With revPBE, we obtain for ZB InP an average volume per atom of 27.3 Å^3/atom. Measurements on InP (F-43m) find a volume of 25.03 Å³/atom (diffraction).

Calculations on trigonal ordered GaTe0.75Se0.25 (#156) (+3% strain applied along the [0001] axis) with PBE+D3(BJ) yield an average volume per atom of 29.3 Å^3/atom.

With PBEsol, we obtain for cubic Al2 Co1 Ir1 (#225) an average volume per atom of 12.5 Å^3/atom.

Calculations on trigonal ordered Cd0.5Hg0.5Te (#156) with PET-MAD-S 1.6 (machine-learned potential) yield an average volume per atom of 35.4 Å^3/atom.

With PET-OMAD-S (machine-learned potential), we obtain for cubic Ba1 O6 Pb1 Sn1 Ti1 (#216) (+1.2% strain applied along the [001] axis) an average volume per atom of 13.1 Å^3/atom.

Calculations on tetragonal Mn1 O2 (#102) (pressurized to 4 GPa) with MACE-MPA-0 (machine-learned potential) yield an average volume per atom of 9.5 Å^3/atom. When Mn1 O2 (P42/mnm) at ambient pressure is measured, the volume is 9.30 Å³/atom (diffraction).

Calculations on rhombohedral Al2 La1 O6 Y1 (#155) with PBE yield an average volume per atom of 10.8 Å^3/atom.

With MACE-MPA-0 (machine-learned potential), we obtain for Hg2BiBr (R-3m) (at 2 GPa) an average volume per atom of 29.1 Å^3/atom.

Calculations on rhombohedral ordered Mg0.2Zn0.8O (#166) (-1% (0001) biaxial strain) with MACE-MPA-0 (machine-learned potential) yield an average volume per atom of 10.0 Å^3/atom.

With PBE, we obtain for cubic ordered Si0.5Sn0.5 (#216) an average volume per atom of 27.8 Å^3/atom.

Calculations on trigonal ordered W0.5Mo0.5N (#164) (pressurized to 8 GPa) with r²SCAN yield an average volume per atom of 9.9 Å^3/atom.

Calculations on tetragonal Ag1 Cl8 Cu1 Sc2 (#81) with SevenNet-l3i5 (machine-learned potential) yield an average volume per atom of 30.5 Å^3/atom.

With PBE, we obtain for VTaSi2 (Pmmm) an average volume per atom of 14.4 Å^3/atom.

Calculations on rhombohedral ordered LiTa0.5Nb0.5O3 (#148) (-1% strain applied along the [1-100] axis) with PW91 yield an average volume per atom of 10.8 Å^3/atom.

With PBE, we obtain for hexagonal Au1 Cu1 (#187) an average volume per atom of 15.3 Å^3/atom. Measurements on Au1 Cu1 (P4/mmm) find a volume of 14.39 Å³/atom (diffraction).

Calculations on orthorhombic ordered Ga0.5Al0.5As (#31) with revTPSS yield an average volume per atom of 22.9 Å^3/atom.

Calculations on CuPt-type In0.5Al0.5P (pressurized to 2 GPa) with PBEsol yield an average volume per atom of 22.2 Å^3/atom.

Calculations on hexagonal C2 Si1 Zr1 (#186) (+1% (0001) biaxial strain) with PET-OMat-S+D3(BJ) (machine-learned potential) yield an average volume per atom of 13.4 Å^3/atom.

Calculations on rhombohedral B3 C3 Fe23 (#160) with PBE yield an average volume per atom of 10.1 Å^3/atom.

Calculations on hexagonal Hf9 Nb1 (#187) (pressurized to 10 GPa) with PET-OMat-S (machine-learned potential) yield an average volume per atom of 20.3 Å^3/atom.

With PET-OMat-S (machine-learned potential), we obtain for LiNbS3 (R-3) an average volume per atom of 20.0 Å^3/atom.

With PET-OMat-S+D3(BJ) (machine-learned potential), we obtain for cubic SrTiO3 (+2% strain applied along the [110] axis) an average volume per atom of 12.1 Å^3/atom. Experimentally, unstrained SrTiO3 (Pm-3m) has a volume of 11.91 Å³/atom (diffraction).

Calculations on tetragonal BaO2 with PBEsol yield an average volume per atom of 16.3 Å^3/atom. In the lab, BaO2 (I4/mmm) shows a volume of 16.52 Å³/atom (diffraction).

With EAM (force field), we obtain for monoclinic Al3 Cu4 (#12) (-1% (001) biaxial strain) an average volume per atom of 12.7 Å^3/atom.

Calculations on tetragonal Bi1 Nb1 O6 Pb2 (#123) with WC yield an average volume per atom of 15.2 Å^3/atom.

Calculations on 3C-Ag with SCC-DFTB (tight binding) yield an average volume per atom of 19.3 Å^3/atom. Measurements on it find a volume of 16.87 Å³/atom (diffraction).

With revPBE, we obtain for NaCl-type ZnTe an average volume per atom of 25.2 Å^3/atom. When ZnTe (F-43m) is measured, the volume is 28.08 Å³/atom (diffraction).

With PET-MAD-S 1.6 (machine-learned potential), we obtain for YSc2GaN4 (P4/mmm) (-0.75% biaxial strain in the (001) plane) an average volume per atom of 11.8 Å^3/atom.

With r²SCAN+D3(BJ), we obtain for monoclinic Al1 B7 N8 (#8) an average volume per atom of 9.6 Å^3/atom.

With LDA, we obtain for hexagonal Nb1 S8 W3 (#187) an average volume per atom of 17.1 Å^3/atom.

With LDA, we obtain for RbCaBr3 (Pm-3m) an average volume per atom of 33.8 Å^3/atom.

Calculations on hexagonal Al1 Zn1 (#187) with PET-OMAD-S (machine-learned potential) yield an average volume per atom of 15.6 Å^3/atom.